## monoclinic Lu₃NCl₆ in C2/m
r²SCAN+rVV10 results
magnetic moment per atom: 0.00 μB/atom

## tetragonal Cs₂FeAuCl₆ in I4/mmm
r²SCAN+rVV10 results
density ρ: 4.49 g/cc
energy relative to competing phases: 76 meV atom⁻¹
E_coh per atom: 3.32 eV atom⁻¹

## BaVRuH6 in Fdd2
DFT (r2SCAN) results
density ρ: 4.54 g/cc
energy relative to competing phases: 107 meV atom⁻¹
E_coh per atom: 3.33 eV atom⁻¹

## monoclinic K₂HgPdF₆ in P2₁/c
DFT (r2SCAN) results
highest magnetic moment on any atom: 1.36 μB
magnetization: 0.00 T
FM stabilisation energy against the most favourable competing order: -29 meV per magnetic atom

## orthorhombic CsKMnGa₄O₉ in Cmcm
r²SCAN+U results
theoretical smallest direct gap: 2.61 eV

## orthorhombic Mn(OH)Cl in Pnma
r²SCAN+U+rVV10 results
highest magnetic moment on any atom: 4.20 μB
magnetization: 0.00 T
FM stabilisation energy against the most favourable competing order: -4 meV per magnetic atom

## monoclinic AgRhP₂Se₆ in P2/c
GW (G0W0@r²SCAN) results
theoretical band-gap energy: 1.87 eV

## double perovskite Ba₂NiMoO₆
a test of r²SCAN+U's magnetic order (no splitting calculated) results
mean altermagnetic spin-splitting energy calculated with the HSE06 hybrid functional: 0.000 eV

## cubic NiAsSe in P2₁3
DFT (r2SCAN) results
density ρ: 7.08 g/cc
energy relative to competing phases: -12 meV atom⁻¹
E_coh per atom: 3.66 eV atom⁻¹
D(E_F): 0.52 per eV per atom
lab value: NiAsSe (jolliffeite, Pa-3): density = 7.1 g/cm³ (calculated from X-ray cell)

## CsCaSb in P4/nmm
r²SCAN+rVV10 results
magnetic moment per atom: 0.00 μB/atom

## RbZnP in P63/mmc
DFT (PBE) results
average volume per atom: 26.9 Å³/atom

## quartz-type BAsO₄ in P3₁21
hybrid DFT (HSE06) results
average volume per atom: 10.5 Å³/atom
lab value: volume = 10.25 Å³/atom (diffraction)

## monoclinic Na₂TiO₃ in C2/c
hybrid DFT (HSE06) results
theoretical band-gap energy: 5.33 eV

## tetragonal TaMn₄GaAl₂ in I4/mmm
DFT (r2SCAN) results
highest magnetic moment on any atom: 3.34 μB
magnetization: 1.20 T
modulus of the electron spin polarization P(E_F): 51 %
FM stabilisation energy against the most favourable competing order: 85 meV per magnetic atom

## cubic Cs₂AgScI₆ in Fm3̄m
DFT (r2SCAN) results
theoretical band-gap energy: 2.46 eV

## tetragonal Gd₂LuAu₂ in P4/mbm
DFT (r2SCAN) results
heat of formation: -0.72 eV atom⁻¹

## rhombohedral CsTl₄F₅ in R3̄m
DFT (r2SCAN) results
magnetic moment per atom: 0.00 μB/atom

## rhombohedral TiSiSe₃ in R3̄
HSE06+D3 results
highest magnetic moment on any atom: 0.82 μB
magnetization: 0.00 T
FM stabilisation energy against the most favourable competing order: -9 meV per magnetic atom

## monoclinic Ho₂O₃ in C2/m
DFT (PBE) results
heat of formation: -3.55 eV atom⁻¹
lab value: Ho2O3 (C-type, Ia-3): formation enthalpy = -1880.7 kJ/mol (298 K)

## Mg2HfO4 in Imma
DFT (r2SCAN) results
average volume per atom: 11.7 Å³/atom

## hexagonal TlTaSe₃ in P6₃mc
DFT (PBE) results
density ρ: 7.30 g/cc
energy relative to competing phases: 52 meV atom⁻¹
E_coh per atom: 4.21 eV atom⁻¹
D(E_F): 0.151 per eV per atom

## monoclinic La₂CdIrO₆ in P2₁/c
DFT (PBE) results
magnetic moment per atom: 0.10 μB/atom

## trigonal GeSi₂O₆ in P3₂
GW (G0W0@r²SCAN) results
theoretical band-gap energy: 8.33 eV

## orthorhombic Yb₂In in Pnma
DFT (r2SCAN) results
density ρ: 8.77 g/cc
energy relative to competing phases: -33 meV atom⁻¹
E_coh per atom: 2.64 eV atom⁻¹
D(E_F): 1.49 per eV per atom

## SrBiCuS3 in P4/nmm
DFT (r2SCAN) results
average volume per atom: 23.0 Å³/atom

## tetragonal Co₂RhPt₂ in I4/mmm
DFT (r2SCAN) results
heat of formation: -0.07 eV atom⁻¹

## shcherbinaite (V₂O₅)
DFT (r2SCAN) results
density ρ: 3.39 g/cc
E_coh per atom: 5.83 eV atom⁻¹
lab value: density = 3.36 g/cm³ (shcherbinaite, synthetic), cohesive energy = 5.6292 eV per atom (0 K)

## rock-salt NiO
DFT (r2SCAN) results
K_0: 218 GPa
lab value: bulk modulus = 199 GPa (powder, high-pressure X-ray diffraction)

## hexagonal Mn₃IrN in P6₃/mmc
DFT (r2SCAN) results
density ρ: 10.23 g/cc
energy relative to competing phases: 177 meV atom⁻¹
E_coh per atom: 4.65 eV atom⁻¹
D(E_F): 0.56 per eV per atom

## tetragonal AcAg₂BS₄ in I4̄2m
DFT (PBE) results
average volume per atom: 20.4 Å³/atom

## rhombohedral Li₃Co₅O₈ in R3̄m
r²SCAN+U results
heat of formation: -1.53 eV atom⁻¹

## monoclinic AcPaO₄ in C2/m
DFT (r2SCAN) results
density ρ: 9.68 g/cc
E_coh per atom: 7.43 eV atom⁻¹